First-principles data

## Pb₂Cs₂Br₅I (No. 65)
PET-OMat-S (machine-learned potential) results
ΔH_f: -1.39 eV per atom

## Ge (Ia-3), -3% biaxial strain in the (111) plane
Tersoff (force field) results
strain energy: 16.37 meV per atom
mean in-plane normal stress in the tension-positive convention: -4.235 GPa

## PtNiGeSi (Pm), +3% biaxial strain in the (001) plane, other dimensions held
GGA-PBEsol results
calculated electronic band gap: 0.00 eV

## ZnCdMgO₃ (No. 156), +1.5% uniaxial strain along [0001]
PBE+D3 results
softest optical mode frequency at q = 0 (negative if unstable): 41.49 cm⁻¹

## InGa3O6 (R3), -1.2% biaxial strain in the (0001) plane
GGA-PBE results
calculated electronic band gap: 2.33 eV
lab value: (In0.25Ga0.75)2O3 (alloy): band gap = 4.55 eV (film)

## LiKBrI (No. 160), at 1.5 GPa
GGA-PBE results
volume per atom: 29.8 Å³ per atom

## Ti₃HfO₈ (No. 12), -1.6% uniaxial strain along [001]
GFN1-xTB (tight binding) results
hole effective mass m_h* harmonically averaged over directions: 0.793 m0
strain energy: 0.968 meV per atom
applied uniaxial stress (σ > 0 for tension): -1.941 GPa

## GeBi₂Se₂Te₂ (No. 44)
rev-vdW-DF2 results
ΔH_f: -0.12 eV per atom

## Hf2S2SeTe (Cm)
rev-vdW-DF2 results
ΔH_f: -1.39 eV per atom

## wurtzite-derived magnesium germanium nitride
HSE06@PBE results
calculated electronic band gap: 4.13 eV
lab value: MgGeN2 (Pna21): band gap = 4.28 eV (film, optical transmittance)

## S (sulfur) (No. 51)
GGA-PBEsol results
density of states N(E) averaged over approximately E_F ± 0.4 eV: 0.431 states/eV per atom

## Cd₄S₃Se (No. 215), +2% uniaxial strain along [110], other dimensions held
GGA-PBE results
calculated minimum direct band gap: 0.793 eV

## β-silicon nitride (No. 176), -1.2% uniaxial strain along [1-100]
PET-OMat-S (machine-learned potential) results
volume per atom: 10.6 Å³ per atom
lab value: unstrained Si3N4 (P63/m): volume = 10.39 Å³/atom (200 K, diffraction)

## In3Ga5P8 (P3m1)
GFN1-xTB (tight binding) results
remark: without LO-TO splitting
highest Γ-point phonon frequency: 379 cm⁻¹

## ZnHg₂Cd₂Se₅ (No. 44), on the lattice of Cd2Hg2ZnS5
GGA-PBEsol results
average nearest-neighbor distance: 2.473 Å
mean Se-site bond distance (CN = 4): 2.494 Å

## TiW₂HfO₈ (No. 47), -2.4% biaxial strain in the (010) plane
GGA-PBE results
density of states N(E) averaged over approximately E_F ± 0.4 eV: 0.561 states/eV per atom
strain energy: 23.94 meV per atom
mean in-plane normal stress in the tension-positive convention: -14.25 GPa